DFT results

According to DFT-PBE, cubic Ge3N4 in I-43d, No. 220 has a volume of 11.6 Å^3/atom. At the DFT-PBEsol level, trigonal Si2CGe in P3m1, No. 156 (-1% biaxial strain in the (0001) plane) shows a cell parameter a of 3.409 Å, a c-axis lattice parameter of 17.79 Å, a theoretical density of 3.918 g/cm^3, an average nearest-neighbor distance ⟨d_NN⟩ of 2.048 Å, a minimum first-shell distance around Ge of 2.266 Å and a longest Ge bond length in the first coordination shell of 2.388 Å. At the r2SCAN+rVV10+SOC level, InS in P63/mmc shows a volume of 26.4 Å^3/atom. Experiment gives InS (Pnnm) a volume of 23.29 Å³/atom (diffraction). According to DFT-PBEsol, SnSi3 in Fmm2 (+1.5% biaxial strain in the (010) plane, other dimensions held) has a computed VBM–CBM gap of 0.00 eV. At the PET-OMat-S (machine-learned potential) level, MnP-type PdGe in Pnma shows a volume of 16.6 Å^3/atom. In the lab, it shows a volume of 15.75 Å³/atom (diffraction). At the GW (G₀W₀@PBE) level, KSrCO3F in P-6m2 (+4.5% uniaxial strain along [0001]) shows a computed VBM–CBM gap of 6.66 eV. Measurements on unstrained KSrCO3F (P-6m2) find an optical gap of 6.36 eV (single crystal, UV transmission cut-off wavelength). According to PET-MAD-S 1.6+D3(BJ) (machine-learned potential), trigonal TiSi3C4 in P3m1, No. 156 (-0.8% biaxial strain in the (0001) plane) has a volume of 10.7 Å^3/atom. According to DFT-PBE, cubic Al2CaS4 in Fd-3m, No. 227 has a theoretical density of 2.477 g/cm^3, an average nearest-neighbor distance ⟨d_NN⟩ of 2.499 Å, a cell parameter a of 10.60 Å and an average of the 6 shortest interatomic distances from the Al site of 2.479 Å. At the DFT-PBEsol level, cubic CoTe2 in Pa-3, No. 205 shows a N(E) within ~0.4 eV of E_F of 0.674 states/eV per atom. At the DFT-PBE level, Ta10NiGa7 in P-31m shows a volume of 16.4 Å^3/atom. According to DFT-PBEsol, orthorhombic RuCo3Ni2 in Pmmm, No. 47 has a cell parameter a of 2.479 Å, a lattice parameter b of 3.554 Å, a c-axis lattice parameter of 7.461 Å, a theoretical density of 9.985 g/cm^3 and an average nearest-neighbor distance ⟨d_NN⟩ of 2.418 Å. At the GFN1-xTB (tight binding) level, rhombohedral Al2PAs in R3m, No. 160 (remark: without LO-TO splitting) shows a highest phonon wavenumber at q = 0 (without LO–TO splitting) of 393 cm-1. According to SevenNet-l3i5 (machine-learned potential), orthorhombic TiPb2O6 in C222, No. 21 (remark: without LO-TO splitting) has a highest phonon wavenumber at q = 0 (without LO–TO splitting) of 812 cm-1. At the r2SCAN+rVV10 level, rhombohedral In2SeS in R3m, No. 160 (at 6 GPa) shows a computed lowest direct bandgap of 1.234 eV. At the PBE+U level, monoclinic BaCoInF7 in C2/c, No. 15 shows a highest spin moment of any atom of 2.780 μ_B. According to DFT-PBEsol, tetragonal Fe6CoPt5 in P4/mmm, No. 123 has a formation energy of -0.17 eV per atom. According to DFT-PBEsol, tetragonal NiSi in P4/mmm, No. 123 has a volume of 11.1 Å^3/atom. In the lab, NiSi (Pnma) shows a volume of 12.09 Å³/atom (diffraction). According to MACE-MPA-0 (machine-learned potential), In2O3 in Pbcn (+1.5% biaxial strain in the (001) plane) has a volume of 13.0 Å^3/atom. Experimentally, unstrained In2O3 (R-3c) has a volume of 12.61 Å³/atom (diffraction). According to DFT-PBE, tetragonal NbAl in P4/mmm, No. 123 has a N(E) within ~0.2 eV of E_F of 0.501 states/eV per atom and an average band velocity magnitude at E_F of 5.056 10⁵ m/s. At the HSE06@PBE level, rhombohedral CaGa2SnO6 in R-3, No. 148 (at 3 GPa) shows a computed VBM–CBM gap of 5.05 eV. At the DFT-PBEsol level, a nanosheet of MoVS4 (-1% uniaxial strain in its plane, at right angles to a shortest lattice vector) shows a transverse in-plane strain ε_trans of 0.248 %. According to r2SCAN+D3(BJ), rhombohedral PbHgS2 in R3m, No. 160 (at 4.5 GPa) has a volume of 22.1 Å^3/atom. At the DFT-PBEsol level, hexagonal TiZrN2 in P-6m2, No. 187 shows a theoretical density of 6.562 g/cm^3, an average nearest-neighbor distance ⟨d_NN⟩ of 2.176 Å, a cell parameter a of 3.048 Å, a c-axis lattice parameter of 5.255 Å and an average of the 6 shortest interatomic distances from the Ti site of 2.156 Å. At the PBE+U level, tetragonal Rb2MnV2O7 in P-421m, No. 113 shows a cell parameter a of 8.827 Å and a c-axis lattice parameter of 5.959 Å. At the rSCAN level, B1 AlN shows a relative energy vs. the wurtzite polymorph of 176.7 meV per atom. At the MACE-MPA-0 (machine-learned potential) level, cubic Zr3TiO8 in Pm-3m, No. 221 shows a volume of 11.0 Å^3/atom. At the DFT-PBEsol level, hexagonal SiO2 in P6322, No. 182 shows a computed lowest direct bandgap of 5.526 eV. Experimentally, SiO2 (P42/mnm) has an optical gap of 8.75 eV (single crystal, 290 K, optical absorption threshold). At the optB88-vdW level, B2 RuTi in Pm-3m, No. 221 shows a N(E) within ~0.2 eV of E_F of 0.273 states/eV per atom, an average band velocity magnitude at E_F of 7.025 10⁵ m/s, a modulus of rigidity (Hill average) of 105.2 GPa, an E_VRH of 271.9 GPa, a second-order elastic constant C11 of 415.9 GPa and a second-order elastic constant C12 of 120.6 GPa. At the WC level, trigonal AlBN2 in P3m1, No. 156 (-3.6% biaxial strain in the (0001) plane, other dimensions held) shows an E_strained − E_unstrained of 43.45 meV per atom and a mean biaxial stress (tension positive) of -25.25 GPa. According to B3LYP, tetragonal Pb3ZrTi2O9 in P4mm, No. 99 (+2.25% biaxial strain in the (001) plane, other dimensions held) has a computed VBM–CBM gap of 3.46 eV. According to DFT (LDA), a nanosheet of GeTaVS6 (+1.5% uniaxial strain in its plane, at right angles to a shortest lattice vector) has an average nearest-neighbor distance ⟨d_NN⟩ of 2.361 Å, a vertical distance between the top and bottom atoms of 2.747 Å, a minimum first-shell distance around Ge of 2.412 Å, a longest Ge bond length in the first coordination shell of 2.437 Å and a transverse in-plane strain ε_trans of -0.316 %. According to PBE0, SiSe2 in Ibam (on the lattice of SiS2) has a computed VBM–CBM gap of 2.70 eV. As measured, unstrained SiSe2 (phase not stated) has a band gap of 2.4 eV.